Q: What does r2SCAN give for NbBeB (P63/mmc)?
A: The density is 6.20 g/cm³, the energy above competing phases is 12 meV/atom, the cohesive energy is 6.17 eV/atom and the states at Fermi level is 0.12 per eV per atom.

Task: estimate the r2SCAN+rVV10 result for rutile (O2Ti) (remark: without LO-TO splitting).
Answer: top optical phonon 820 cm⁻¹
When O2Ti (P42/mnm) is measured, the highest zone-centre phonon is 826 cm⁻¹ (rutile, Raman).

Task: estimate the r2SCAN+rVV10 result for BeF2 (P63mc, #186).
Answer: net moment 0.00 μB per atom

Task: estimate the HSE06 result for Br4NbS4V (C2, #5).
Answer: calculated least direct gap 2.26 eV